According to GFN1-xTB (tight binding), In2AlP2As (P3m1) has an arithmetic mean of the Voigt and Reuss shear moduli of 21.60 GPa, a Young's modulus (Voigt–Reuss–Hill average) of 58.11 GPa, a stiffness matrix element C11 of 96.32 GPa, a stiffness matrix element C12 of 48.11 GPa, a stiffness matrix element C13 of 41.72 GPa and a stiffness matrix element C33 of 107.2 GPa.
At the revPBE level, Hf$_{2}$Au (I4/mmm, no. 139) (+4.5% biaxial strain in the (001) plane, other dimensions held) shows a lowest zone-center optical phonon frequency (negative if imaginary) of 60.25 cm⁻¹.
At the PBE+D3(BJ) level, Ga$_{2}$TeSe (R3m, no. 160) shows a calculated energy band gap of 0.3 eV. Experiment gives GaTe0.5Se0.5 (alloy, monoclinic, C2/m) a band gap of 1.8 eV (nanostructure, photoluminescence).
According to DFT (r2SCAN), ScCu$_{2}$InO$_{4}$ (P$\bar{3}$m1, no. 164) (+2% biaxial strain in the (0001) plane, other dimensions held) has a lowest zone-center optical phonon frequency (negative if imaginary) of 47.87 cm⁻¹.
At the DFT-PBEsol level, AgInAsCl (R3m, no. 160) shows an average volume per atom of 27 Å³/atom.
At the PBE+D3(BJ) level, Sb$_{8}$Se$_{3}$Te (P3m1, no. 156) shows an average volume per atom of 28 Å³/atom.
According to DFT-PBE, NdNi₄B₄ (P4₂/n) has an average volume per atom of 11 Å³/atom.
According to DFT (r2SCAN), Bi2Te3 (R-3m) (-1.2% biaxial strain in the (0001) plane) has a calculated energy band gap of 0.5 eV. Measurements on unstrained Bi2Te3 (tellurobismuthite, R-3m) find a band gap of 0.15 eV.
At the DFT-PBEsol level, Ga$_{3}$AlAs$_{4}$ (P3m1, no. 156) (+1.2% uniaxial strain along [0001]) shows a lowest zone-center optical phonon frequency (negative if imaginary) of 47.78 cm⁻¹.
According to DFT-PBEsol, LaNi2Si3 (P6/mmm) has an average volume per atom of 15 Å³/atom.
At the SevenNet-l3i5 (machine-learned potential) level, Ag$_{3}$NO$_{4}$ (P$\bar{4}$3n, no. 218) shows a lowest zone-center optical phonon frequency (negative if imaginary) of -72.60 cm⁻¹.
At the DFT-PBE level, Ti$_{2}$PtNiSi$_{4}$ (Pm, no. 6) shows a cell length a of 5.921 angstrom, a length of lattice vector b of 2.959 angstrom, a lattice parameter c of 6.639 angstrom, a mass density of 6.595 g/cm^3, a mean nearest-neighbor separation of 2.453 angstrom and a ∠(a, c) of the conventional cell of 90.48 deg.